Simulation summary

Q: What does r2SCAN+D3(BJ) give for YI₃ (yttrium iodide) [R3̄]?
A: The calculated smallest direct gap is 3.382 eV.

Task: estimate the HSE06 result for the magnesium tungsten oxide Mg₃WO₆ [P2₁/c].
Answer: calculated smallest direct gap 4.779 eV

Q: What does r2SCAN give for a (100) slab of strontium gold phosphide SrAu₂P [I4̄m2] (8.7 Å thick film) (remark: doubtful: the gap is so narrow that the bands may be crossed or inverted)?
A: The calculated smallest direct gap is 0.324 eV.

Q: What does HSE06 give for the (001) surface of pyrite-type FeTe2 [Pa-3] (9.3 Å film)?
A: The calculated smallest direct gap is 1.763 eV.

Q: What does HSE12s give for a (001) slab of scandium silver selenide ScAgSe₂ [P2₁2₁2₁] (19.6 Å thick film)?
A: The calculated smallest direct gap is 1.861 eV.

Task: estimate the HSE06 result for a (001) slab of strontium platinum hydride SrPtH₄ [Immm] (14.0 Å thick film).
Answer: calculated smallest direct gap 2.909 eV

Task: estimate the HSE06+D3 result for a sheet of Sn3PtS8 [P2/m] (1 layer).
Answer: calculated smallest direct gap 2.622 eV

Q: What does r2SCAN give for a (001) slab of KInGe₂O₆ [C2/c] (10.9 Å thick film)?
A: The calculated smallest direct gap is 2.004 eV.

Task: estimate the HSE06 result for a (010) slab of YS₂ (yttrium disulfide) [C2/m] (6.4 Å thick film).
Answer: calculated smallest direct gap 2.626 eV

Q: What does HISS give for ordered InP₀.₇₅As₀.₂₅ [P3m1]?
A: The calculated smallest direct gap is 1.407 eV and the hole mass (harmonic mean over directions) is 0.207 m_e.

Task: estimate the HSE06 result for a (100) slab of ThCl₄ (thorium tetrachloride) [I4₁/a] (12.9 Å thick film).
Answer: calculated smallest direct gap 5.559 eV

Q: What does EV93 give for the mercury zinc sulfide HgZn₂S₃ [Imm2]?
A: The calculated smallest direct gap is 1.563 eV.

Task: estimate the PBEsol result for a (111) film of CeO2 (about 9 Å thick, with Se for the outermost O).
Answer: calculated smallest direct gap 0.630 eV

Q: What does HSE06 give for the (10-10) surface of RbLi2SbBr6 [R-3] (7.9 Å film)?
A: The calculated smallest direct gap is 2.576 eV.

Q: What does r2SCAN give for a (010) slab of ZnSe (zinc selenide) [Pmmn] (12.3 Å thick film)?
A: The calculated smallest direct gap is 2.180 eV.
Experimentally, bulk ZnSe (F-43m) has a band gap of 2.67 eV (300 K, direct).

Q: What does LDA give for a (100) slab of Fr₂AsOF₅ [I4mm] (12.7 Å thick film)?
A: The calculated smallest direct gap is 3.195 eV.

Task: estimate the LDA result for a (001) slab of orthorhombic potassium cyanide [Pmmn] (5.3 Å thick film).
Answer: calculated smallest direct gap 5.165 eV

Task: estimate the HSE06 result for a (010) slab of rhodium niobium oxide RhNbO₄ [P2/c] (17.1 Å thick film).
Answer: calculated smallest direct gap 2.438 eV

Q: What does HSEsol+SOC give for a two-dimensional crystal of calcium thorium bromide CaThBr₆ [Pmma] (1 ML) (remark: doubtful: a label or description may not fit the structure that was computed)?
A: The calculated smallest direct gap is 3.128 eV.

Q: What does HSE06 give for a (110) film of BeGeN2 (about 7 Å thick (on the ordered crystal's own axes), with Cd for the outermost Be)?
A: The calculated smallest direct gap is 1.899 eV.

Task: estimate the HSE06 result for Cs₂WO₂F₄ [C2/m].
Answer: calculated smallest direct gap 4.266 eV

Task: estimate the HSE06 result for a (112̄0) slab of Sc₂Te₃ (scandium(III) telluride) [R3̄] (10.6 Å thick film).
Answer: calculated smallest direct gap 1.296 eV

Task: estimate the HISS result for a two-dimensional crystal of SnSSe [C2/c] (2 ML).
Answer: calculated smallest direct gap 2.248 eV and hole mass (harmonic mean over directions) 0.607 m_e

Q: What does mBEEF give for a (001) slab of sodium copper zirconium sulfide Na₂Cu₂ZrS₄ [C2/m] (19.5 Å thick film)?
A: The calculated smallest direct gap is 0.372 eV.

Q: What does HSE06 give for Ba₂PdPH [P2₁/m]?
A: The calculated smallest direct gap is 1.178 eV.

Q: What does HISS+SOC give for the (100) surface of CdHg2S3 [Cmc21] (6.2 Å film)?
A: The calculated smallest direct gap is 3.251 eV.

Q: What does HSE06 give for AgZnPS₄ [I4̄]?
A: The calculated smallest direct gap is 3.747 eV.
Experimentally, AgZnPS4 (Pna21) has an optical gap of 2.76 eV (at an unstated temperature).

Task: estimate the HSEsol result for a (010) slab of ordered Ba₀.₅Ca₀.₅O [Pnma] (3.7 Å thick film).
Answer: calculated smallest direct gap 2.362 eV

Q: What does r2SCAN give for a two-dimensional crystal of bismuth scandium telluride BiScTe₃ [R3m] (2 ML)?
A: The calculated smallest direct gap is 0.304 eV.

Task: estimate the HSE06 result for a (001) slab of MgSi₂O₅ [Cmcm] (19.2 Å thick film).
Answer: calculated smallest direct gap 5.353 eV

Q: What does r2SCAN+rVV10 give for the rubidium platinum sulfide Rb₂Pt₃S₄ [Fmmm]?
A: The calculated smallest direct gap is 1.700 eV.

Q: What does HSE06 give for the indium gallium aluminum sulfide In₂GaAlS₆ [C2/c]?
A: The calculated smallest direct gap is 2.313 eV.